AK13 predicts that MgCrF5 (C2/c) (on the lattice of MnCrF5) has a largest spin moment on one atom of 2.925 μB.
PBEsol predicts that rhombohedral Hg₃Zn₂S₅ (R3m, #160) ((11-20) biaxial strain, ε = +2%) has a calculated band gap of 0.00 eV.
r2SCAN gives FePd2Cu (I4/mmm) (spins up-down-up-down) a net moment of 0.00 μB per atom.
MACE-MPA-0 (machine-learned potential) predicts that Pt3ZrO (Pm-3m) (remark: without LO-TO splitting) has a top optical phonon of 282 cm⁻¹.
BLYP gives PdNi2B (Cmcm) a density of states within about 0.2 eV of the Fermi level of 0.605 states/eV per atom.
PET-OMat-S (machine-learned potential) predicts that monoclinic SnPb₅SeTe₅ (Pm, #6) has a volume of 34.4 Å³ per atom.
HSE06 predicts that rhombohedral KAgC₂N₂ (R-3m, #166) has a calculated band gap of 4.59 eV.
PBEsol gives orthorhombic Au₅SnAs₂ (Immm, #71) a calculated band gap of 0.00 eV.
HSE06 gives tetragonal CrAu₂ (I4/mmm, #139) (uniaxial ε_[001] = +2.4%, ε⊥ = 0) a calculated band gap of 0.00 eV.
LDA predicts that monoclinic SnReS₂Se₂ (C2/m, #12) has a net moment of 0.12 μB per atom.
rVV10 gives triclinic C₁₀H₆Cl₂AuI₄N₂ (P-1, #2) a volume of 17.6 Å³ per atom.
PBEsol predicts that InGa2AlSb4 (Ama2) has an energy relative to the I-4 order of 8.344 meV/atom.
MACE-MPA-0 (machine-learned potential) predicts that orthorhombic La₃Ag₂NiGa₂Sn (Ima2, #46) has a volume of 23.5 Å³ per atom.
HSE06 gives CaCo2As2 (I4/mmm) a density of states within about 0.2 eV of the Fermi level of 0.287 states/eV per atom, a spin polarisation near the Fermi level of 7.23 % and a largest spin moment on one atom of 1.085 μB. When it is measured, the ordered moment is 0.37 μB (for Co, 10 K, saturation magnetisation).
PET-OMat-S (machine-learned potential) predicts that orthorhombic BaZn₂Si (Pmmn, #59) has an energy of formation of -0.18 eV per atom.
PBEsol predicts that a sheet of VPtSe2Te2 (on the lattice of TaPtSe2Te2) (remark: doubtful) has a work function of 4.45 eV.
rVV10 predicts that monoclinic VSTe (P2/m, #10) has an energy of formation of -0.62 eV per atom.
PBEsol predicts that hexagonal hafnium mononitride (HfN) (P-62m, #189) ((0001) biaxial strain, ε = -1.5%) has an energy relative to the unstrained cell of 9.363 meV/atom and a mean in-plane stress, positive in tension of -7.796 GPa.
LAK predicts that monoclinic Sr₄Mg₄SnPb₃ (Pm, #6) has a calculated band gap of 0.00 eV.
PET-OMAD-S (machine-learned potential) gives ScTiN2 (P4/mmm) a volume of 10.1 Å³ per atom.
PBEsol gives tetragonal Ti₂TaCu (I4/mmm, #139) a density of states within about 0.2 eV of the Fermi level of 0.879 states/eV per atom.
PBEsol predicts that tetragonal V₄Co₅P₅ (I-4, #82) has a calculated band gap of 0.51 eV.
rVV10 gives triclinic C₂₀H₁₆ (P-1, #2) (remark: doubtful: the cell isn't fully relaxed) a mean electron mass of 3.98 electron masses.
r2SCAN gives Ta3B4 (Immm) (+1.2% biaxial strain in the (001) plane) a density of states within about 0.2 eV of the Fermi level of 0.259 states/eV per atom, an energy relative to the unstrained cell of 5.887 meV/atom and a mean in-plane stress, positive in tension of 7.494 GPa.